| Formula | Space group | experiment | Functional | Remark | Lattice constant b [Å] |
|---|---|---|---|---|---|
| C4H12F4O2S2Sn2 | P-1, triclinic | a = 5.672, b = 7.76, c = 7.88 Å (single crystal, 100 K, single-crystal X-ray diffraction, on the paper's own axes) | r²SCAN+D3(BJ) | doubtful: two programs disagree under rVV10 | 7.728 |